DFT results

At the SevenNet-l3i5 (machine-learned potential) level, rhombohedral Ca4N2ClI in R-3m, rhombohedral shows a bulk modulus of 56 GPa.

At the PET-OMat-S (machine-learned potential) level, K2NaLiZn2Te4 in C222 shows a polycrystalline shear wave velocity of 1.220 km s⁻¹ and a Debye temperature from elastic constants of 130.0 K.

At the DFT-PBEsol level, cubic MnCoNiTl in F-43m, cubic shows an elastic stiffness constant C12 of 143.3 GPa, an elastic stiffness constant C44 of 88.88 GPa, a largest local spin magnetic moment μ_spin of 3.425 μ_B, an isotropic Poisson ratio (VRH) of 0.347, an isotropic aggregate VP of 4.504 km s⁻¹ and a polycrystalline shear wave velocity of 2.181 km s⁻¹.

According to DFT (r2SCAN), monoclinic Sr2Hf3S8 in C2/m, monoclinic has a ΔEf of -2.04 eV atom⁻¹.

In the lab, PbSnO3 (Fd-3m) shows a volume of 15.39 Å³/atom (diffraction). At the DFT (r2SCAN) level, monoclinic PbSnO3 (lead metastannate) in C2/m, monoclinic shows a mean atomic volume of 15.0 Å³/atom.

According to PET-OMat-S (machine-learned potential), tetragonal CaMgLaAg in P4mm, tetragonal has a G_VRH of 16.17 GPa, an E_VRH of 41.78 GPa, an elastic stiffness constant C11 of 46.73 GPa, an elastic stiffness constant C12 of 31.21 GPa, an elastic stiffness constant C13 of 24.97 GPa and an elastic stiffness constant C33 of 45.87 GPa.

According to DFT (r2SCAN), tetragonal Rb2SeO2F4 in I4/mmm, tetragonal has a lowest Γ-point phonon frequency excluding acoustic modes (imaginary reported as negative) of 64.56 cm⁻¹, an average electronic part of the relative permittivity of 2.155, a long-wavelength index of refraction (isotropic average) of 1.468 and a double refraction (ne − no) of 0.023.

At the DFT-PBEsol level, tetragonal CaPdAgSi2 in I-4m2, tetragonal shows an electronic density of states near the Fermi level (within about 0.2 eV) of 0.432 states/eV per atom, a G_VRH of 45.09 GPa, an E_VRH of 118.4 GPa, an elastic stiffness constant C11 of 162.9 GPa, an elastic stiffness constant C12 of 53.63 GPa and an elastic stiffness constant C13 of 87.68 GPa.

According to SevenNet-l3i5 (machine-learned potential), TiOsGa2 in F-43m has a lowest Γ-point phonon frequency excluding acoustic modes (imaginary reported as negative) of 105.5 cm⁻¹.

According to PET-OMAD-S (machine-learned potential), rhombohedral Ge9C in R3m, rhombohedral (+0.8% uniaxial strain along [0001]) (remark: without LO-TO splitting) has an ω_max(Γ) of 602 cm⁻¹.

At the HSE06+D3(BJ) level, rhombohedral GeSbSe3 in R-3, rhombohedral (+0.5% uniaxial strain along [1-100]) shows a computed smallest direct gap of 0.357 eV, a total energy per atom referenced to zero strain of 0.130 meV atom⁻¹ and a uniaxial normal stress (compression negative) of 0.321 GPa.

At the RPA@r2SCAN level, Zr3SnO8 in I-42m (remark: doubtful: the cell and its end members may not have kept one structure) shows a ΔH_mix relative to ZrO2 (P42/nmc) and SnO2 (P42/nmc) of -14.03 meV atom⁻¹.

At the DFT (r2SCAN) level, orthorhombic SnZn3SSe3 in Pmm2, orthorhombic shows a hole conductivity effective mass (directional harmonic mean) of 0.793 m₀.

According to DFT-PBEsol, monoclinic CsNaIn2O2 in Cm, monoclinic has a mean atomic volume of 24.3 Å³/atom.

At the DFT-PBEsol level, rhombohedral Ta2GaC in R3m, rhombohedral shows a bulk modulus of 213 GPa.

At the HSE06+D3(BJ) level, triclinic CdHg2S3 in P1, triclinic shows a mean atomic volume of 22.0 Å³/atom.